When Cu3ZnTe4 (space group I-42m) is calculated with r2SCAN+rVV10, the calculated band gap is 0.0 eV.

When lead nickelate (PbNiO3) (space group No. 148) is calculated with r2SCAN+U, the calculated band gap is 0.3 eV.

We ran hybrid DFT (HSE06) on CuAsO3 (space group No. 52) and found that its calculated band gap is 2.2 eV.

We ran hybrid DFT (HSE06) on K3SmSb2 (space group Ibam) (remark: 4f levels left out) and found that its calculated band gap is 1.7 eV.

When sodium iodide (NaI) (space group No. 194) is calculated with DFT (r2SCAN), the calculated band gap is 4.4 eV. When NaI (Fm-3m) is measured, the band gap is 5.9 eV (at an uncertain temperature).

When the strontium iron ruthenium silicide Sr2Fe3RuSi4 (space group No. 1) is calculated with DFT (r2SCAN), the calculated band gap is 0.0 eV.

We ran r2SCAN+U+rVV10 on the nickel iron chloride NiFe2Cl6 (space group No. 12) and found that its calculated band gap is 2.6 eV.

When the strontium tantalum copper arsenide SrTaCu2As3 (space group No. 62) is calculated with DFT (r2SCAN), the calculated band gap is 0.0 eV.

When FeAsTe (space group No. 61) is calculated with hybrid DFT (HSE06), the calculated band gap is 1.7 eV.

When AuSbO2 (space group No. 1) is calculated with r2SCAN+rVV10, the calculated band gap is 0.0 eV.

When the bismuth aluminum oxide Bi2AlO5 (space group No. 1) is calculated with r2SCAN+rVV10, the calculated band gap is 1.3 eV.

We ran r2SCAN+rVV10 on the cobalt manganese selenide CoMnSe3 (space group No. 1) and found that its calculated band gap is 0.0 eV.

When Cu2CoGeS4 (space group I-42m) is calculated with hybrid DFT (HSE06), the calculated band gap is 1.9 eV.

When intermetallic CaLa3Mg5 (space group No. 129) is calculated with DFT (r2SCAN), the calculated band gap is 0.0 eV.

When the technetium zinc silicide Tc2ZnSi3 (space group No. 99) is calculated with DFT (r2SCAN), the calculated band gap is 0.3 eV.

We ran r2SCAN+rVV10 on Zn2InCrS5 (space group P3m1) and found that its calculated band gap is 0.9 eV.

We ran hybrid DFT (HSE06) on SnGeS3 (space group Pnma) and found that its calculated band gap is 1.4 eV. In experiments on SnGeS3 (monoclinic), the band gap is 2.23 eV.

When argutite (germanium oxide) is calculated with GW (G₀W₀@r2SCAN), the calculated band gap is 4.5 eV. In experiments on it, the optical gap is 5.35 eV (rutile, direct-allowed transition).

When Fe2Zn3Ba4Si3O16 (space group No. 4) is calculated with hybrid DFT (HSE06), the calculated band gap is 4.5 eV.

We ran hybrid DFT (HSE06) on AlCdSbSe (space group No. 29) and found that its calculated band gap is 1.7 eV.

When Tc2SrK2O5F2 (space group No. 129) is calculated with DFT (r2SCAN), the calculated band gap is 0.7 eV.

When ScLiGeS4 (space group No. 62) is calculated with hybrid DFT (HSE06), the calculated band gap is 2.6 eV.

We ran DFT (r2SCAN) on RuLaSiO5 (space group No. 166) and found that its calculated band gap is 0.0 eV.

When lanthanum pyrosilicate (La2Si2O7) (space group No. 12) is calculated with hybrid DFT (HSE06), the calculated band gap is 6.3 eV.

We ran DFT (r2SCAN) on intermetallic Co2Pd2Zn9 (space group No. 217) and found that its calculated band gap is 0.0 eV.

When the zinc chromium fluoride ZnCrF4 (space group No. 14) is calculated with r2SCAN+U, the calculated band gap is 1.6 eV.

We ran hybrid DFT (HSE06) on the yttrium palladium ruthenium oxide YPdRuO5 (space group No. 55) and found that its calculated band gap is 0.6 eV.

When Mo6Fe5BeB6 (space group P21/m) is calculated with DFT (r2SCAN), the calculated band gap is 0.0 eV.

We ran r2SCAN+rVV10 on the nickel gallium arsenide Ni3GaAs3 (space group No. 166) and found that its calculated band gap is 0.0 eV.

We ran DFT (r2SCAN) on the sodium ruthenium aluminum hydride NaRuAlH6 (space group No. 216) and found that its calculated band gap is 3.2 eV.

When Cr6Ti6Ge3SiSb2 (space group No. 174) is calculated with DFT (r2SCAN), the calculated band gap is 0.0 eV.

We ran hybrid DFT (HSE06) on SrO2 (space group I4/mmm) and found that its calculated band gap is 4.7 eV.